DFT results

crystal; space group; case; measured; functional; remark; result
ReSeTe; P-6m2; -; -; DFT (LDA); -; "density of states within about 0.2 eV of the Fermi level 0.959 states/eV per atom; largest spin moment on one atom 0.017 μB"
K2TaCl6; #225; -; volume = 27.72 Å³/atom (293 K, diffraction); DFT (LDA); -; volume 24 Å³/atom
Pb2SnSe4; Ama2; -; -; DFT (PBE); -; "density 6.498 g/cm³; mean distance to the nearest neighbour 2.709 Å; lattice constant a 10.47 Å; lattice constant b 10.77 Å; lattice constant c 7.696 Å; mean distance from the Se site to its first shell of neighbours 2.575 Å"
TaSnSe4; -; sheet; -; DFT (PBEsol); -; work function 5.3 eV
YSc2N3; #71; +1% strain along the [100] axis, no transverse cell relaxation; -; DFT (r2SCAN); -; "energy relative to the unstrained cell 1.369 meV/atom; uniaxial stress, positive in tension 3.856 GPa"
Ge4Si; #119; -; Si0.2Ge0.8 (hexagonal (lonsdaleite, 2H) random alloy, P63/mmc): band gap = 0.57 eV (nanostructure, 4 K, photoluminescence); HSEsol; doubtful: the step to a band edge, which was taken from another method's bands, may not hold here; computed smallest direct gap 0.873 eV
WSSe; -; sheet, uniaxial strain of +4% parallel to the shortest primitive vector; -; HSE06@PBE; -; electron affinity 3.7 eV
AgInSe2; #156; -; AgInSe2 (I-42d): highest zone-centre phonon = 219 cm⁻¹ (single crystal, polarised far-infrared reflectivity at room temperature); DFT (PBEsol); without LO-TO splitting; highest zone-center phonon 214 cm-1
SnGe2Si5; #156; +1.6% (0001) biaxial strain; -; GFN1-xTB (tight binding); doubtful: so small a gap may close between the k-points; computed band gap 0.0 eV
Co5Pt3Ni2; #123; -; -; PET-OMat-S (machine-learned potential); -; "shear modulus (Hill average) 102.5 GPa; Young's modulus (Hill average) 240.1 GPa; elastic constant C11 301.5 GPa; elastic constant C12 7.27 GPa; elastic constant C13 74.08 GPa; elastic constant C33 188.5 GPa"
Sn3SSeTe; #44; -; -; PET-OMat-S (machine-learned potential); -; formation energy -0.4 eV/atom
Cd3ZnS4; #156; using the Cd3ZnSe4 cell parameters; -; rev-vdW-DF2; without LO-TO splitting; highest zone-center phonon 270 cm-1
Sb2Sr2CaZn2O8; #139; -; -; PBE+D3(BJ); -; density of states within about 0.4 eV of the Fermi level 0.126 states/eV per atom
rutile-type MnF2; -; +1.2% (001) biaxial strain; -; PBE+U; not the ground state; magnetic moment 1.7 μB/atom
SrMgS2; #166; -; -; GW (G0W0@PBE); -; computed band gap 4.0 eV
LaAuCoGe2; #119; -; -; PET-OMat-S (machine-learned potential); -; bulk modulus 98 GPa
ZrSiO4; #14; -; -; TASK; -; computed smallest direct gap 3.950 eV
Ga2NAs; #160; -; -; MACE-MPA-0 (machine-learned potential); -; volume 17 Å³/atom
Cd5Pb3Te8; #8; -; -; DFT (PBE); -; mean distance from the Pb site to its 4 nearest neighbours 3.176 Å
TlNbO4; Cmmm; -; -; DFT (PBE); without LO-TO splitting; highest zone-center phonon 715 cm-1
ZB InAs; -; uniaxial strain ∥ [111]: +2%; -; PET-MAD-S 1.6+D3(BJ) (machine-learned potential); -; lowest optical phonon at the zone centre (negative if imaginary) 206.0 cm⁻¹
Cd2HgF6; #71; -2% (100) biaxial strain; -; SevenNet-l3i5 (machine-learned potential); -; "energy relative to the unstrained cell 3.763 meV/atom; mean in-plane stress, positive in tension -2.174 GPa"
Sr2PbTiO6; #38; -; -; DFT (LDA); -; volume 14 Å³/atom
zinc-blende InP; F-43m; -3% uniaxial strain along [110], other dimensions held; unstrained InP (zincblende, F-43m): highest zone-centre phonon = 308.2 cm⁻¹ (4.2 K, quoted from earlier work); GFN1-xTB (tight binding); without LO-TO splitting; highest zone-center phonon 352 cm-1
Ga5P2As3; #160; -; -; DFT (PBEsol); -; "density 4.883 g/cm³; mean distance to the nearest neighbour 2.391 Å; lattice constant a 3.939 Å; lattice constant c 48.24 Å; mean distance from the Ga site to its 4 nearest neighbours 2.412 Å"
GeSi7; #115; -; -; DFT (PBEsol); -; "shear modulus (Hill average) 60.02 GPa; Young's modulus (Hill average) 146.8 GPa; elastic constant C11 176.9 GPa; elastic constant C12 31.15 GPa; elastic constant C13 57.95 GPa"
WN; P63mc; -1.2% biaxial strain in the (10-10) plane; unstrained WN (hexagonal, P-6m2): density = 15940 kg/m³; DFT (PBEsol); -; "lattice constant c 6.339 Å; density 14.28 g/cm³; mean distance to the nearest neighbour 1.973 Å; shortest distance from N to its first shell of neighbours 1.973 Å; longest distance from N to its first shell of neighbours 2.061 Å; strain normal to the (10-10) plane 1.670 %"
HfWO5; Pmn21; -1.5% uniaxial strain along [001]; -; DFT (r2SCAN); -; computed band gap 1.2 eV
CaS2; #139; -; -; PBE+D4; -; electron effective mass 0.70 m_e
rock-salt HfC; -; uniaxial strain ∥ [001]: +0.5%; -; DFT (PBEsol); without LO-TO splitting; highest zone-center phonon 459 cm-1
CoPd3Cu2Sn6; P-3m1; -1% uniaxial strain along [0001]; -; DFT (r2SCAN); doubtful: the average over energy may be far from the value at the Fermi level itself, and can even change the other way; density of states within about 0.4 eV of the Fermi level 0.481 states/eV per atom
NiAgSn2Al2; #187; -; -; PET-OMat-S (machine-learned potential); without LO-TO splitting; highest zone-center phonon 296 cm-1